First-principles data

WC run on CdInAlO4(11-20) in R3m, 5.0 Å thin film finished: electron affinity = 4.8 eV
PBEsol run on monoclinic GaAlO3(100) in C2/m, 5.9 Å thin film finished: mean distance to the nearest neighbour = 1.812 Å, distance between the film's outermost nuclei = 3.976 Å, shortest distance between two atoms = 1.777 Å
MACE-MPA-0 (machine-learned potential) run on HfSnSe4 in P2/m (remark: doubtful: it includes the strain energy of another functional's geometry) finished: energy of formation = -0.8 eV/atom
SCAN run on Sr4MoWCr2O12 in I4/mmm (remark: not the ground state; doubtful) finished: net moment = 0.2 μB/atom
PBE run on rutile TiO2 in P42/mnm, (100) surface, 4.6 Å film finished: ionization energy = 8.0 eV; vs expt.: TiO2 (P42/mnm): ionisation energy 7.57 eV (single crystal, (001) face, UPS work function plus XPS valence-band edge)
PBEsol run on V2FeCo5N2 in Fmmm finished: calculated band gap = 0.0 eV
r2SCAN run on S (sulfur) in P3_221, substitutional bismuth atom, site fraction 1/27 finished: calculated gap between filled and empty levels = 1.122 eV
PET-OMat-S+D3(BJ) (machine-learned potential) run on In2Sc3N5 in Immm finished: volume = 12 Å³/atom
PBE run on W3Ag in P2/m finished: density of states within about 0.4 eV of the Fermi level = 0.639 states/eV per atom
r2SCAN run on Ti2NbAl9 in C2/m, neutral aluminum vacancy (site 5 of 5), 36-atom supercell, elemental reference states finished: defect formation energy = 2.8 eV
PBE+D3(BJ) run on InGaS2 in P3m1, freestanding sheet, 2-layer stack (remark: doubtful) finished: ionization energy = 6.3 eV
PET-OMAD-S+D3(BJ) (machine-learned potential) run on Janus SnSSe in P3m1, sheet, 1 layer finished: cleavage energy = 0.5 J/m2